crystal & space group & system & experiment & method & remark & result \\
\hline
LiGaTi2O6 & P-31m & - & - & DFT-r2SCAN & - & high-frequency dielectric constant ε_∞ (r2SCAN) 5.44 \\
Al2N4SiZn(102) slab & Pmc2_1 & - & - & DFT-r2SCAN & - & surface energy γ 2.88 J m-2 \\
AlGaN3Y & Cc & - & - & DFT-r2SCAN & - & volume 12.8 Å^3/atom \\
LaPt2B & P6222 & - & - & Meep, on r2SCAN & - & dense-line contrast of the mask 94.2 %; mask's best-focus shift between two pitches 7.5 nm \\
Ti5Si3 (pentatitanium trisilicide) & P6_3/mcm & - & volume = 15.57 Å³/atom (diffraction) & DFT-r2SCAN & - & volume 15.3 Å^3/atom \\
ordered IrGe0.25Si0.75(001) slab & Pm & - & - & DFT-r2SCAN & - & surface energy γ 1.90 J m-2 \\
Al3BeF13LiNO2 & R3m & - & - & r2SCAN+rVV10 & - & formation enthalpy -3.08 eV atom⁻¹ \\
FeGa2Zn & P4_2/mnm & double counting: fixed, bands: r2scan, kelvin: 600 & - & r2SCAN+DMFT at 600 K with a fixed double counting & - & resistivity change with the assumed scattering rate scaled by 0.1 35 %; paramagnetic-state electron thermal conductivity at 600 K from dynamical mean-field theory 5.4 W m⁻¹ K⁻¹ \\
MoN3Tb & I4_1 & - & - & DFT-r2SCAN & 4f moments left out & net spin moment 0.00 Bohr magnetons per atom \\
CrNb2O6 & P4_2/mnm & - & - & DFT-HSE06 & - & calculated minimum direct band gap 1.13 eV; calculated E_g^SOC 0.92 eV \\
Be6Si4CO12 & I-43m & - & - & DFT-r2SCAN & - & volume 8.9 Å^3/atom \\
Ga2In5N7 & P3_1 & - & - & DFT-r2SCAN & - & formation enthalpy -0.22 eV atom⁻¹ \\